DFT results

Calculations on CuAu [Pm-3m, no. 221] (+2.4% biaxial strain in the (001) plane) with AM05 yield a density of states within about 0.2 eV of the Fermi level of 0.298 states/eV per atom, a mean Fermi velocity of 10.82 10⁵ m/s and a mean in-plane stress, positive in tension of 1.083 GPa. Calculations on Bi2SnBa [Cmcm, no. 63] (+3% biaxial strain in the (100) plane) with PBEsol yield a density of states within about 0.2 eV of the Fermi level of 0.475 states/eV per atom, an energy relative to the unstrained cell of 7.781 meV/atom and a mean in-plane stress, positive in tension of 1.180 GPa. With PBEsol, we obtain for ordered Zr2.5Ti1.5CoAg3 [I4mm, no. 107] (at 2.5 GPa) a lattice constant a of 4.094 Å, a lattice constant c of 32.11 Å, a density of 8.422 g/cm³, a mean distance to the nearest neighbour of 2.782 Å, a shortest distance from Co to its first shell of neighbours of 2.562 Å and a longest distance from Co to its first shell of neighbours of 2.895 Å. Calculations on AlNi6Ti [Pmm2, no. 25] with PBEsol yield a reflectance at 589 nm of 60.99 %, a refractive index at 589 nm of 3.482, an extinction coefficient at 589 nm of 3.952, a refractive index at 193 nm of 1.345 and an extinction coefficient at 193 nm of 1.938. With MACE-MPA-0 (machine-learned potential), we obtain for CoIrCeSi2 [I-4m2, no. 119] a volume of 16.3 Å³/atom. Calculations on LaVGeN [P4/nmm] with r²SCAN yield a density of 6.796 g/cm³, a mean distance to the nearest neighbour of 2.211 Å, a lattice constant a of 3.797 Å, a lattice constant c of 9.371 Å and a mean distance from the V site to its 4 nearest neighbours of 2.518 Å. With BLYP, we obtain for Li3YLa2O6 [C2/m, no. 12] (remark: doubtful: it includes the strain energy of another functional's geometry) a formation energy of -3.01 eV/atom. With r²SCAN, we obtain for Pb2H3Cl [P-3m1, no. 164] (remark: doubtful: the gap is so narrow that the bands may be inverted) an electron effective mass of 0.20 m_e. With r2SCAN+D3(BJ), we obtain for ordered GaTe0.5Se0.5 [P-6m2, no. 187] a formation energy of -0.52 eV/atom. Calculations on ordered NbMo0.5W0.5Se4 [Pm, no. 6] (+2% biaxial strain in the (001) plane) with MVS (remark: doubtful: the cells may differ in a second way, such as a distortion that only some of them made, so their differences needn't come from the stated change) yield a density of states within about 0.4 eV of the Fermi level of 0.394 states/eV per atom. With revPBE0, we obtain for ordered Hg0.375Zn0.625S0.75Te0.25 [P3m1, no. 156] (-0.5% uniaxial strain along [0001]) a theoretical smallest direct gap of 1.330 eV, an energy relative to the unstrained cell of 0.168 meV/atom and a uniaxial stress, positive in tension of -0.445 GPa. Calculations on Ir6Nb4Ta3 [R-3m, no. 166] (on the lattice of Ta3Nb4Co6) with r²SCAN yield a mean distance to the nearest neighbour of 2.506 Å and a mean distance from the Ir site to its 12 nearest neighbours of 2.660 Å. Calculations on Sn3Hf2S2Se8 [P3m1, no. 156] with r2SCAN+D3(BJ) (remark: doubtful) yield a lattice constant c of 30.82 Å. With r²SCAN, we obtain for Mg2ZrTiO6 [R3] (+2% biaxial strain in the (11-20) plane) a lattice constant c of 14.27 Å, a density of 4.250 g/cm³, a mean distance to the nearest neighbour of 1.971 Å, a shortest distance from Ti to its first shell of neighbours of 1.887 Å, a longest distance from Ti to its first shell of neighbours of 2.150 Å and a strain normal to the (11-20) plane of -1.485 %. With PET-OMAD-S (machine-learned potential), we obtain for Cu8Mg [I4/mmm, no. 139] a shear modulus (Hill average) of 50.09 GPa, a Young's modulus (Hill average) of 133.2 GPa, an elastic constant C11 of 217.1 GPa, an elastic constant C12 of 59.22 GPa, an elastic constant C13 of 113.1 GPa and an elastic constant C33 of 165.6 GPa. Calculations on NaCu2VS4 [P-42m] (+1.2% uniaxial strain along [110]) with r²SCAN yield an energy relative to the unstrained cell of 0.471 meV/atom and a uniaxial stress, positive in tension of 0.592 GPa. Calculations on LiNbO3-type ZnGeO3 [R3c] (-2.4% biaxial strain in the (11-20) plane) with DD-RSH-CAM yield an onset of strong absorption (10 per μm) of 6.537 eV, a reflectance at 589 nm of 8.991 %, a refractive index at 589 nm of 1.857, an extinction coefficient at 589 nm of 0.000, a refractive index at 193 nm of 2.169 and an extinction coefficient at 193 nm of 0.120. With vdW-DF2, we obtain for RuLaSi2 [Cmcm, no. 63] a density of states within about 0.2 eV of the Fermi level of 0.717 states/eV per atom. With r²SCAN, we obtain for Sn3Ca4O10 [I4/mmm, no. 139] a hole mass (harmonic mean over directions) of 1.199 m_e. With PET-MAD-S 1.6 (machine-learned potential), we obtain for YScTi4Co2 [Pm] (at 2.5 GPa) a volume of 17.4 Å³/atom. With HSE06, we obtain for Al2In4P5As [P3m1, no. 156] (+1.6% biaxial strain in the (0001) plane) a theoretical band gap of 1.53 eV. Calculations on SnSc4Se3 [Cmmm, no. 65] (-0.75% biaxial strain in the (010) plane) with CHGNet 0.3.0 (machine-learned potential) yield a volume of 21.8 Å³/atom. Calculations on ordered GeS0.25Te0.75 [R3m, no. 160] (-0.5% biaxial strain in the (0001) plane) with PBEsol yield a volume of 24.8 Å³/atom. With HSE06, we obtain for chalcopyrite MgSiP2 [I-42d] (+0.5% uniaxial strain along [100]) a theoretical smallest direct gap of 1.983 eV, a hole mass (harmonic mean over directions) of 0.354 m_e, a median energy of the optical transitions of 5.623 eV, an energy relative to the unstrained cell of 0.129 meV/atom and a uniaxial stress, positive in tension of 0.407 GPa. In experiments on unstrained MgSiP2 (I-42d), the band gap is 2.2 eV. With HSE06, we obtain for ordered InP0.25As0.75 [Amm2, no. 38] a theoretical band gap of 0.35 eV. Calculations on GeH3F [P21/c, no. 14] with HSE06+BSE yield a binding energy of the lowest direct exciton of 1.974 eV, an energy of the lowest bright exciton of 5.401 eV and a refractive index at 589 nm with excitons of 1.668. With LDA, we obtain for Heusler SnCuNi2 a density of states within about 0.2 eV of the Fermi level of 0.536 states/eV per atom and a mean Fermi velocity of 6.277 10⁵ m/s. Calculations on AuMgCaSi2 [I-4m2, no. 119] with MACE-MPA-0 (machine-learned potential) yield a formation energy of -0.47 eV/atom. Calculations on Pd2TeSeO6 [Cm, no. 8] with rVV10 yield a shortest distance from Se to its first shell of neighbours of 1.739 Å and a longest distance from Se to its first shell of neighbours of 1.877 Å. Calculations on MoGe [Pnma] with BLYP (remark: doubtful: it includes the strain energy of another functional's geometry) yield a formation energy of 0.16 eV/atom. Calculations on Pt7Ta6 [R-3m, no. 166] with AM05 yield a density of states within about 0.4 eV of the Fermi level of 0.775 states/eV per atom. With PBEsol, we obtain for Y2SnTe4 [P1] (P1 order) a formation energy of -1.05 eV/atom.